Calculated properties

La2PbSnO6 in R-3, +2% biaxial strain in the (0001) plane, other dimensions held by DFT (PBE) => calculated energy band gap 2.47 eV
InGaAl2N4 in I-4, at 10 GPa by HSE06@PBE => calculated energy band gap 3.65 eV
MoRuN in I-4m2, tetragonal, 8 GPa by r2SCAN meta-GGA => ΔV/V<sub>0</sub> -2.735 %
BaAl2ZrO6 in R32 by DFT (PBE) (remark: doubtful: it includes the strain energy of another functional's geometry) => ΔH<sub>f</sub> -2.81 eV per atom
PtNiGe in Pmn2<sub>1</sub>, orthorhombic by DFT (PBEsol) => calculated energy band gap 0.00 eV
In4NP3 in R3m, -3% uniaxial strain along [1-100] by DFT (PBE) => average Poisson strain 0.895 %
vanadyl molybdate (VMoO<sub>5</sub>) in P4/n, tetragonal, +3.6% [001]/[110] shear strain by r2SCAN meta-GGA => maximum local spin moment 0.967 μB, strain-induced change in total energy 1.544 meV/atom, stress in shear 1.056 GPa; vs lab value: unstrained VMoO5 (P4/n): ordered moment = 0.41 μB (for V, 2 K, neutron powder diffraction)
A15 V<sub>3</sub>Ge in Pm-3n, cubic, [111] axis strained uniaxially by +2% by DFT (PBEsol) => mean density of states in a window of roughly ±0.2 eV centred on E<sub>F</sub> 1.480 states/eV per atom, strain-induced change in total energy 2.157 meV/atom, longitudinal stress in uniaxial tension (+) or compression (−) 2.925 GPa
NbFeSb in F-43m by DFT (PBEsol) => V/N 17.0 Å3/atom
ScY2N3 in P-3m1 by MACE-MPA-0 (machine-learned potential) (remark: without LO-TO splitting) => top zone-centre optical mode 582 cm-1
spinel silicon nitride, under biaxial strain of +2.4% in the (001) plane by GFN1-xTB (tight binding) => V/N 9.3 Å3/atom; vs lab value: unstrained Si3N4 (P63/m): volume = 10.39 Å³/atom (150 K, diffraction)
Cd<sub>2</sub>Zn<sub>2</sub>S<sub>3</sub>Se in P3m1, trigonal by GW (G0W0 from PBEsol) => calculated lowest direct bandgap 2.105 eV
Fe<sub>2</sub>PtPdNi<sub>8</sub> in P2/m, monoclinic by DFT (PBEsol) => net spin moment 0.96 μB per atom
AlBN<sub>2</sub> in Pmm2, orthorhombic by DFT-LDA => V/N 10.9 Å3/atom
Na<sub>2</sub>CoFeO<sub>4</sub> in P-3m1, trigonal by SevenNet-0 (machine-learned potential) => bulk modulus K 94 GPa
titanium orthosilicate (TiSiO<sub>4</sub>) in C2, monoclinic, under biaxial strain of +1.5% in the (100) plane by DFT (PBE) => calculated lowest direct bandgap 3.425 eV
CaMgAsI in Pmm2 by MACE-MPA-0 (machine-learned potential) => wavenumber of the lowest-lying optical phonon at the Brillouin zone centre (negative if imaginary) 32.55 cm-1
Co2GeS2Se in P21, -2.4% biaxial strain in the (010) plane by PET-OMat-S (machine-learned potential) => strain-induced change in total energy 18.27 meV/atom, average of the two in-plane principal stresses (tension taken as positive) -8.770 GPa
lithium tellurite (Li<sub>2</sub>TeO<sub>3</sub>) in C2/c, monoclinic by DFT-LDA => directional harmonic mean hole mass ⟨1/m<sub>h</sub>*⟩⁻¹ 2.335 mₑ
Mn<sub>2</sub>FeCuSb<sub>2</sub> in R3m, rhombohedral by DFT-LDA (remark: doubtful: it includes the strain energy of another functional's geometry) => ΔH<sub>f</sub> 0.22 eV per atom
InSbS<sub>3</sub>, freestanding sheet, lattice parameters set to BiSbS<sub>3</sub> values by HSE06 hybrid DFT (remark: doubtful) => ionization potential (IP) 6.70 eV
MgCo2 in P63/mmc, spins alternating (11-20) planes by DFT-LDA (remark: doubtful) => mean density of states in a window of roughly ±0.4 eV centred on E<sub>F</sub> 1.308 states/eV per atom
alpha-Ta2C in P-3m1, -1.5% biaxial strain in the (0001) plane by revPBE => V/N 13.8 Å3/atom; vs lab value: unstrained Ta2C (P-3m1): volume = 13.77 Å³/atom (293 K, diffraction)
In<sub>2</sub>YAl<sub>3</sub>N<sub>6</sub> in Cm, monoclinic, under biaxial strain of +0.5% in the (001) plane by PET-OMat-S (machine-learned potential) => V/N 13.5 Å3/atom
Sr2HfRuO6 in P4/mbm by DFT (PBEsol) => net spin moment 0.19 μB per atom
Cd<sub>2</sub>ZnSe<sub>3</sub> in I-4m2, tetragonal, under biaxial strain of +2% in the (001) plane by Stillinger-Weber (force field) => strain-induced change in total energy 6.240 meV/atom, average of the two in-plane principal stresses (tension taken as positive) 1.885 GPa
MoReS2Se2 in P-6m2 by optB88-vdW (remark: without LO-TO splitting) => top zone-centre optical mode 438 cm-1
In<sub>3</sub>AsSb<sub>2</sub> in Imm2, orthorhombic, [100] axis strained uniaxially by -1.5% by HSE06 hybrid DFT (remark: doubtful: the step to a band edge, which was taken from another method's bands, may not hold here) => calculated energy band gap 0.00 eV
TaWN<sub>2</sub> in P3m1, trigonal, under biaxial strain of +1.6% in the (0001) plane by DFT (PBEsol) => mean density of states in a window of roughly ±0.2 eV centred on E<sub>F</sub> 0.623 states/eV per atom, strain-induced change in total energy 5.395 meV/atom, average of the two in-plane principal stresses (tension taken as positive) 4.178 GPa
Rh4V4Si6Ge in I4/mmm by DFT (PBE) => ΔH<sub>f</sub> -0.52 eV per atom
Ta3Nb2C5 in C2/m, -2.4% biaxial strain in the (010) plane by DFT (PBEsol) => distance from Ta to its farthest first-shell neighbor 2.213 Å, strain component in the direction normal to (010) 1.620 %
barium nickel tungstate (Ba<sub>2</sub>NiWO<sub>6</sub>) in Fm-3m, cubic, +4.5% [110]/[001] shear strain by DFT (PBEsol) => average nearest-neighbor distance ⟨d<sub>NN</sub>⟩ 2.120 Å, shortest center-to-vertex distance in the Ba coordination polyhedron 2.792 Å, distance from Ba to its farthest first-shell neighbor 2.884 Å